Simulation summary

Measurements on SiO2 (P42/mnm) at ambient pressure find an optical gap of 8.75 eV (single crystal, 290 K, optical absorption threshold). Within DFT-r2SCAN, SiO₂ (space group C222₁, orthorhombic) (at a pressure of 2 GPa) is found to have a calculated smallest direct gap of 6.476 eV.

Within DFT-PBEsol, Cs4Mg2Cd2As3P (space group Fmm2) is found to have a calculated smallest direct gap of 0.727 eV.

Rb₂PtC₂ (space group P3̄m1, trigonal) was studied in DFT-HSE06, where its calculated smallest direct gap equals 1.845 eV.

InAl₃As₂SbP (space group Pm, monoclinic) was studied in r²SCAN+rVV10, where its calculated smallest direct gap equals 0.962 eV.

Within DFT (LDA), ScAlO3 (space group R-3c) is found to have a calculated smallest direct gap of 3.973 eV.

B₃P₂N (space group P3m1, trigonal) was studied in DFT-HSE06, where its calculated smallest direct gap equals 1.921 eV, its hole mass (harmonic mean over directions) equals 0.375 m_e, its shear modulus (Hill average) equals 152.4 GPa, its Young's modulus (Hill average) equals 367.0 GPa, its elastic constant C11 equals 379.6 GPa and its elastic constant C12 equals 149.3 GPa.

Within CAM-B3LYP, CsAgPbF₆ (space group P312, trigonal) (at the lattice parameters of CsNaPbF₆) is found to have a calculated smallest direct gap of 6.049 eV.

K₂PbSe₂O₈ (space group R3̄m, rhombohedral) was studied in DD-RSH-CAM, where its calculated smallest direct gap equals 7.575 eV.

Within rSCAN, BeGa₂SiN₄ (space group I4̄2m, tetragonal) (at the lattice parameters of BeAl₂SiN₄) is found to have a calculated smallest direct gap of 4.308 eV.

CaSr₂As₂ (space group P3̄m1, trigonal) was studied in evGW0@r²SCAN, where its calculated smallest direct gap equals 1.540 eV.

CaSnSe₂ (space group R3̄m, rhombohedral) was studied in HSE12, where its calculated smallest direct gap equals 1.660 eV.

When unstrained V2O5 (Pmmn) is measured, the smallest direct gap is 2.3 eV (powder, diffuse reflectance). Within HLE17, α-V₂O₅ (space group Pmmn, orthorhombic) (biaxially strained by -3% in the (100) plane) is found to have a calculated smallest direct gap of 2.023 eV.

Within r²SCAN+D4, Cd₂MgS₃ (space group P6₃mc, hexagonal) is found to have a calculated smallest direct gap of 2.175 eV.

SnBrI₃ (space group P2₁, monoclinic) was studied in HSE06+D3(BJ), where its calculated smallest direct gap equals 2.778 eV.

Within LC-ωPBE, AgIrS2 (space group R-3m) is found to have a calculated smallest direct gap of 7.124 eV.

LiAsF₆ (space group Fm3̄m, cubic) was studied in DFT-r2SCAN, where its calculated smallest direct gap equals 6.434 eV.

ordered Mg₀.₇₅Zn₀.₂₅Se (space group R3̄m, rhombohedral) (at a pressure of 7.5 GPa) was studied in DFT-HSE06, where its calculated smallest direct gap equals 2.374 eV.

Within DFT (LDA), TiSiC₂ (space group P4̄m2, tetragonal) (at a pressure of 3 GPa) is found to have a calculated smallest direct gap of 0.295 eV.

InGa2B2P5 (space group R3m) was studied in HSE12s, where its calculated smallest direct gap equals 0.844 eV and its hole mass (harmonic mean over directions) equals 0.337 m_e.

CdMg2S3 (space group I-4m2) was studied in HSE03, where its calculated smallest direct gap equals 3.354 eV.

Within evGW@r²SCAN, GeH3Cl (space group Cmc21) (at 3 GPa) is found to have a calculated smallest direct gap of 8.293 eV.

Within r²SCANh, Sr₄SbCl₅ (space group Immm, orthorhombic) is found to have a calculated smallest direct gap of 2.149 eV.

Experimentally, Cd0.25Zn0.75S (alloy, P63mc) has a band gap of 3.2 eV (film, optical absorption). ordered Cd₀.₂₅Zn₀.₇₅S (space group P4̄m2, tetragonal) (at the lattice parameters of CdZn₃Se₄) was studied in DFT-HSE06, where its calculated smallest direct gap equals 2.273 eV.

Na₃AuSe₂ (space group R3̄c, rhombohedral) was studied in evGW@r²SCAN, where its calculated smallest direct gap equals 4.578 eV.

Within DFT-r2SCAN, AgZn2GaSe4 (space group I-42m) is found to have a calculated smallest direct gap of 1.269 eV.

Measurements on CuGaS0.5Se1.5 (alloy, I-42d) at ambient pressure find an optical gap of 1.67 eV (absorption). Within DFT-HSE06, Cu₂Ga₂Se₃S (space group C2, monoclinic) (at a pressure of 3 GPa) is found to have a calculated smallest direct gap of 1.718 eV.

Ca₂MgO₃ (space group Immm, orthorhombic) was studied in r²SCANh, where its calculated smallest direct gap equals 5.902 eV.

Within DD-RSH-CAM, SbI₃Br₂Cl₆ (space group P1̄, triclinic) (at a pressure of 4.5 GPa) is found to have a calculated smallest direct gap of 2.366 eV.

Within DFT-HSE06, InGa₂Al₂N₅ (space group Cm, monoclinic) is found to have a calculated smallest direct gap of 2.839 eV.

Within DD-r²SCANH, In₂Ga₂SSe₃ (space group Pm, monoclinic) ((001) biaxial strain, ε∥ = -3%, ε⊥ = 0) is found to have a calculated smallest direct gap of 2.251 eV.

Within HSE06+D3, H2HgNCl (space group Pmma) (+1% uniaxial strain along [010]) is found to have a calculated smallest direct gap of 3.977 eV.

Within DFT-r2SCAN, AuAlS₂ (space group C2/c, monoclinic) (biaxially strained by -0.75% in the (001) plane) is found to have a calculated smallest direct gap of 1.587 eV.